Simulation summary

| Crystal | Space group | System | experiment | Functional | Remark | Result |
|---|---|---|---|---|---|---|
| SnHfO4 | I41/amd, no. 141 | - | - | DFT-r2SCAN | - | calculated energy band gap 3.15 eV |
| TaNb2CN2 | P-6m2 | W substituting for Nb, 1 in 8 | - | SevenNet-l3i5 (machine-learned potential) | - | energy of substitution 1.07 eV |
| Ga2Al2PAs2Sb | P2, no. 3 | - | - | HSE06+D3(BJ)-ATM | - | calculated energy band gap 1.08 eV |
| VO2 | - | (100) film, about 11 Å thick, with Se for the outermost O | - | DFT (LDA) | - | total magnetic moment per atom 0.34 μ_B/atom |
| Al2TaZr3C2 | P3m1, no. 156 | O incorporated on the C sublattice (O_{C}) (next to 6 Zr), 1 in 8 | - | DFT-PBE | doubtful: it includes the strain energy of another functional's geometry | energy of substitution -3.48 eV |
| Zr2CSe | R-3m | neutral C vacancy, 28-atom cell | - | DFT-PBE | - | density of states within about 0.4 eV of the Fermi energy 0.460 states/eV per atom |
| rock-salt HfC | Fm-3m, no. 225 | (110)-oriented surface, 11.5 Å film | HfC (phase not stated): mean surface energy = 2.13 J/m² (1723 K, multiphase equilibrium) | DFT-PBE | - | surface energy γ 3.60 J m⁻² |
| Ga4InAs5 | I-4, no. 82 | (100)-oriented surface, 4.6 Å film | Ga0.8In0.2As (alloy, F-43m): band gap = 1.13 eV (film, 300 K, direct; epitaxial single crystal on (100) GaAs, n = 1e17-1e18 cm-3, electroreflectance) | DFT-HSE06 | - | calculated energy band gap 1.00 eV |
| MoNbS4 | P-6m2, no. 187 | - | - | DFT (LDA) | - | density of states within about 0.4 eV of the Fermi energy 0.364 states/eV per atom |
| CdCl2-type NiI2 | R-3m, no. 166 | sheet, 1 layer | - | PBE+D3(BJ) | not the ground state | total magnetic moment per atom 0.67 μ_B/atom |
| CdPtF6 | R-3 | neutral F vacancy, 32-atom cell, from the pure elements | - | SevenNet-l3i5 (machine-learned potential) | - | defect formation enthalpy ΔHf 2.93 eV |
| ZnK4PAs | R3m, no. 160 | (11-20)-oriented surface, 8.5 Å film | - | PW91 | - | electron affinity (EA) 2.01 eV |
| Ti2IrNiSi2 | Pmn21 | - | - | DFT-PBEsol | - | formation energy per atom -0.95 eV atom⁻¹ |
| Pd2SeTe | P-6m2 | - | - | DFT-PBE | - | density of states within about 0.2 eV of the Fermi energy 0.557 states/eV per atom; average Fermi velocity 4.942 10⁵ m/s |
| AlMg3Si8 | R-3m, no. 166 | - | - | DFT-PBEsol | - | formation energy per atom 0.05 eV atom⁻¹ |
| rhombohedral GeTe | - | (11-20)-oriented surface, 16.6 Å film | - | HSEsol | - | IP 4.95 eV |
| Mo2SSe2Te | P21/m, no. 11 | - | - | PET-MAD-S 1.6+D3(BJ) (machine-learned potential) | - | lowest optical phonon frequency at Γ (imaginary shown as negative) 16.12 cm^-1 |
| H5As3O10 | P-1 | sheet, 2 layers | - | r2SCAN+D4 | - | electron effective mass 0.63 mₑ |
| InN | - | (11-20) film, about 7 Å thick | - | DFT-PBEsol | - | IP 5.43 eV |
| TaAlSr4O8 | C2/m, no. 12 | - | - | HSE06@PBE | - | calculated width of the largest electronic gap close to EF 4.850 eV; calculated energy separation between the highest filled and lowest empty states 4.850 eV |
| Sb2Se3 | Pnma | sheet, 4 layers | Sb2Se3 (orthorhombic, Pbnm setting, Pnma): ionisation energy = 5.13 eV ((100) face, XPS valence band edge and secondary electron cut-off) | PBE+D3(BJ) | - | IP 4.97 eV |
| Sn2GeSi | P3m1, no. 156 | neutral Li interstitial defect (Li_{i}), 36-atom cell, from the pure elements | - | MACE-MPA-0 (machine-learned potential) | - | defect formation enthalpy ΔHf -0.18 eV |
| In2Sc2YN5 | I4mm, no. 107 | Ti incorporated on the Sc sublattice (Ti_{Sc}) (site 2 of 2), 25% Ti | - | DFT-PBEsol | doubtful | lattice parameter c 23.01 Å |
| Al2GaAsSb2 | P3m1, no. 156 | Se incorporated on the Sb sublattice (Se_{Sb}) (next to 1 Al and 3 Ga), 1 in 8 | - | PBE+D3(BJ) | doubtful | cell spin magnetic moment 0.255 μ_B; largest single-site spin moment (m_max) 0.033 μ_B |
| zircon-type LuPO4 | I41/amd, no. 141 | - | band gap = 8.27 eV (approximate) | DFT-PBEsol | - | calculated energy band gap 5.93 eV |
| AgCeSb2 | P4/nmm, no. 129 | (100)-oriented surface, 4.4 Å film | - | DFT-PBEsol | - | work function Φ 4.12 eV |
| Na3N | P6/mmm, no. 191 | - | - | PBE+D3 | - | density of states within about 0.4 eV of the Fermi energy 0.122 states/eV per atom |
| MgCdSe2 | P3m1 | (11-20) surface, 4.3 Å film | - | DFT-PBE | - | mean nearest-neighbor separation 2.544 Å; z_max − z_min of the slab's atomic positions 2.638 Å; shortest interatomic distance 2.521 Å |
| SnTiSr2O6 | I4/m, no. 87 | (100)-oriented surface, 5.6 Å film | - | DFT-PBE | - | IP 5.40 eV |
| FeCoNi | I4mm | neutral Co vacancy, 27-atom cell | - | DFT-r2SCAN | - | density of states within about 0.4 eV of the Fermi energy 0.735 states/eV per atom; spin polarisation near the Fermi level -64.07 %; cell spin magnetic moment 46.39 μ_B; largest single-site spin moment (m_max) 2.913 μ_B |
| Al2Sc3YN6 | P3m1, no. 156 | neutral vacant N site (Va_{N}) (site 5 of 6), 48-atom cell | - | DFT-r2SCAN | - | calculated width of the largest electronic gap close to EF 0.285 eV; calculated energy separation between the highest filled and lowest empty states 0.000 eV |
| Al3NAs2 | I-4m2 | - | - | DFT-PBE | - | a 3.760 Å; lattice parameter c 15.42 Å |